formula, space group, system, method, volume [Å³/atom], experiment
tetragonal Zn2BaGeAs, I4mm, -, LDA, 20.9, -
CdI2-type titanium ditelluride, -, -, optB86b-vdW, 26.4, volume = 26.76 Å³/atom (diffraction)
monoclinic GaAl2B2P5, Cm, +4.5% uniaxial strain along [010], LDA, 16.5, -
monoclinic lutetium indium tin oxide (Lu2InSn3O6), C2/m, -1% biaxial strain in the (010) plane, r²SCAN, 16.1, -